Computed values

crystal, space group, case, functional, remark, highest Γ-point phonon frequency [cm-1], lab value
Mg2Zn4SeTe5, No. 156, -, DFT-PBEsol, without LO-TO splitting, 296, -
Pt3Al, Pm-3m, -, MEAM (force field), without LO-TO splitting, 358, -
Ag3CuCl4, No. 121, -, PET-OMat-S (machine-learned potential), without LO-TO splitting, 219, -
MgCu2GeSeTe3, No. 8, -, DFT-r2SCAN, without LO-TO splitting, 274, -
PbSiO3, Pm-3m, "-4.5% biaxial strain in the (001) plane, other dimensions held", DFT-r2SCAN, without LO-TO splitting, 735, -
ordered In0.375Ga0.625N, No. 156, -, PET-OMat-S (machine-learned potential), without LO-TO splitting, 668, -
MgOBr, No. 12, -, DFT (LDA), without LO-TO splitting, 926, -
GaPSe4, No. 112, -, HSE06+D3, without LO-TO splitting, 465, -
LaPtSb, P63/mmc, -, SevenNet-0 (machine-learned potential), without LO-TO splitting, 181, -
KTlH2Br4, No. 97, -, PET-MAD-S 1.6 (machine-learned potential), without LO-TO splitting, 794, -
Ba2Y2LiAg3, No. 107, -, DFT-PBEsol, without LO-TO splitting, 297, -
CsAgH2I4, No. 97, -, DFT-PBEsol, without LO-TO splitting, 833, -
MgAgAs, No. 129, in the MgAgSb lattice, DFT-r2SCAN, without LO-TO splitting, 197, -
Sn3VS7Te, No. 156, -, r²SCAN+D3(BJ), without LO-TO splitting, 369, -
MgSc2N, No. 166, -, HSE12s, without LO-TO splitting, 458, -
CaCdPH, No. 186, -, SevenNet-0 (machine-learned potential), without LO-TO splitting, 1098, -
SiCl3Br, Pmn21, -, r²SCAN+D3(BJ), without LO-TO splitting, 600, -
C49 ZrSi2, -, -, HISS, without LO-TO splitting, 468, -
Mg2Zn2SeTe3, P-4m2, on the lattice of Cd2Zn2SeTe3, vdW-DF, without LO-TO splitting, 289, -
Mg2AgZn2Hg, No. 12, "under biaxial strain of +2.25% in the (001) plane, other dimensions fixed", DFT-r2SCAN, without LO-TO splitting, 228, -
ordered Si0.5Ge0.5, No. 186, -, DFT (LDA), without LO-TO splitting, 418, "Si0.5Ge0.5 (diamond-type random alloy, Fd-3m): highest zone-centre phonon = 490 cm⁻¹ (film, 300 K, Raman scattering)"
HfNiP, No. 187, -, DFT-HSE06, without LO-TO splitting, 439, -
Au4Ni3, No. 139, -, DFT-r2SCAN, without LO-TO splitting, 247, -
BaSrSe2O6, R-3, -, DFT-PBEsol, without LO-TO splitting, 768, -